HSE06 hybrid DFT predicts that BeHgZn2S4 (R3m) has a calculated minimum vertical band gap of 2.128 eV and a hole effective mass (harmonic mean over directions) of 0.556 m_0.
Experimentally, CuGaTe2 (I-42d) has a hole mass of 0.65 m_e (powder, doped, 300 K, density-of-states mass from measured Seebeck and Hall data). Experimentally, unstrained CuGaTe2 (chalcopyrite, I-42d) has a band gap of 1.23 eV. HSE06 hybrid DFT gives chalcopyrite CuGaTe2 (uniaxially strained by -0.5% along [110]) a calculated minimum vertical band gap of 1.339 eV, a hole effective mass (harmonic mean over directions) of 0.196 m_0, an energy relative to the unstrained structure of 0.158 meV atom⁻¹ and a tension-positive uniaxial stress of -0.366 GPa.
MS2 gives ordered Ba0.5Sr0.5PbSe2 (P2/m) a calculated minimum vertical band gap of 1.663 eV.
r²SCANh predicts that Zn2Sc2S2Se3 (P-3m1) has a calculated minimum vertical band gap of 1.546 eV.
r²SCAN0 gives CsRbCaH4 (Cmcm) a calculated minimum vertical band gap of 5.186 eV.
evGW0@r²SCAN gives ScZn3AlO6 (R3m) (at 3 GPa) a calculated minimum vertical band gap of 4.548 eV.
TASK gives antifluorite Rb2O (Fm-3m) (at 0.5 GPa) a calculated minimum vertical band gap of 4.549 eV.
r2SCAN meta-GGA predicts that Cs4Na4Tl4BiSb3 (R3m) has a calculated minimum vertical band gap of 1.004 eV.
r2SCAN meta-GGA gives Al5InP2As4 (P3m1) (-1% uniaxial strain along [1-100]) a calculated minimum vertical band gap of 1.711 eV.
PBE0@PBE gives ordered Sn0.2Ge0.8Te (Cm) (uniaxially strained by +1% along [100]) a calculated minimum vertical band gap of 1.029 eV.
r2SCAN meta-GGA predicts that YBO2Se (Cmc21) (uniaxially strained by -1.2% along [010]) has a calculated minimum vertical band gap of 3.272 eV.
HSE06 hybrid DFT predicts that Cs2SiS3 (C2/m) has a calculated minimum vertical band gap of 4.102 eV.